First-principles data

* Zr<sub>3</sub>NiGa<sub>2</sub>Al<sub>3</sub> (space group P-62m, #189): SevenNet-l3i5 (machine-learned potential) lowest zone-center optical phonon frequency (negative if imaginary) 106.7 1/cm
* Pt<sub>5</sub>SSe<sub>8</sub>Te (space group P3m1, #156), (0001) plane strained biaxially by -1%: r2SCAN+D3(BJ) unit cell dimension a 3.707 Å, ρ 9.257 g cm⁻³, nearest-neighbor distance averaged over all atoms 2.509 Å, shortest Te–neighbor distance in the first coordination shell 2.616 Å, distance from tellurium to the furthest atom in its first coordination sphere 2.616 Å, out-of-plane strain normal to (0001) 2.414 %
* AgAuCu<sub>3</sub>In (space group P-3m1, #164), P-3m1 ordered phase, 0% dissimilar pairs: rev-vdW-DF2 (remark: doubtful: it includes the strain energy of another functional's geometry) formation energy from the elements 0.0 eV atom⁻¹
* β-trilithium tantalate, at 2.5 gigapascals: MACE-MPA-0 (machine-learned potential) volume per atom 9 Å^3/atom; vs experiment: Li3TaO4 (C2/c) at ambient pressure: volume 9.39 Å³/atom (diffraction)